DFT results

Calculations on titania (TiO$_2$) [P3$_2$21, No. 154] (-0.8% uniaxial strain along [1-100]) with DFT (PBEsol) yield a volume of 19.7 Å³/atom. As measured, unstrained TiO2 (P42/mnm) has a volume of 10.41 Å³/atom (diffraction).
Calculations on nickel (Ni) [I4/mmm, No. 139] with PET-OMat-S (machine-learned potential) yield a volume of 10.8 Å³/atom. Measurements on Ni (Fm-3m) find a volume of 10.94 Å³/atom (diffraction).
Calculations on ordered Sn$_{0.5}$Si$_{0.5}$O$_2$ [P2$_1$/c, No. 14] (-2.4% biaxial strain in the (001) plane) with PET-OMAD-S (machine-learned potential) yield a volume of 9.5 Å³/atom.
Calculations on BN [Fmm2] (+1.2% biaxial strain in the (010) plane) with rev-vdW-DF2 yield a volume of 9.2 Å³/atom. Experimentally, unstrained BN (F-43m) has a volume of 5.91 Å³/atom (diffraction).
With r2SCAN meta-GGA, we obtain for BAlAs$_2$ [Pmn2$_1$, No. 31] a volume of 18.0 Å³/atom.
With PBE+U, we obtain for NaVSiO4 [Cmcm] a volume of 11.1 Å³/atom.
With DFT-LDA, we obtain for cadmium(II) oxide (CdO) [P4/nmm, No. 129] a volume of 12.4 Å³/atom. In the lab, CdO (Fm-3m) shows a volume of 12.95 Å³/atom (diffraction).
With DFT (PBE), we obtain for LaYRu$_4$As$_4$ [C2/m, No. 12] a volume of 18.4 Å³/atom.
Calculations on WMo$_2$ [C2/m, No. 12] with EAM (force field) yield a volume of 15.8 Å³/atom.
Calculations on WNbSi$_4$ [Cmme, No. 67] with DFT (PBEsol) yield a volume of 13.9 Å³/atom.
Calculations on Gd$_2$MnAlO$_6$ [R$\bar{3}$, No. 148] (at 4 GPa) with DFT (PBE) yield a volume of 10.9 Å³/atom.
Calculations on Mn$_3$AlC [Pm$\bar{3}$m, No. 221] with DFT (PBE) yield a volume of 11.0 Å³/atom.
With r2SCAN+rVV10, we obtain for Hf3S5Se [P3m1] a volume of 22.7 Å³/atom.
With r2SCAN meta-GGA, we obtain for Ta2NbAsO10 [Pm] a volume of 13.2 Å³/atom.
Calculations on HfVO$_4$ [Pc, No. 7] (at 7.5 GPa) with DFT (PBEsol) yield a volume of 10.0 Å³/atom.
With DFT-LDA, we obtain for ScGaAl2N4 [P3m1] a volume of 11.4 Å³/atom.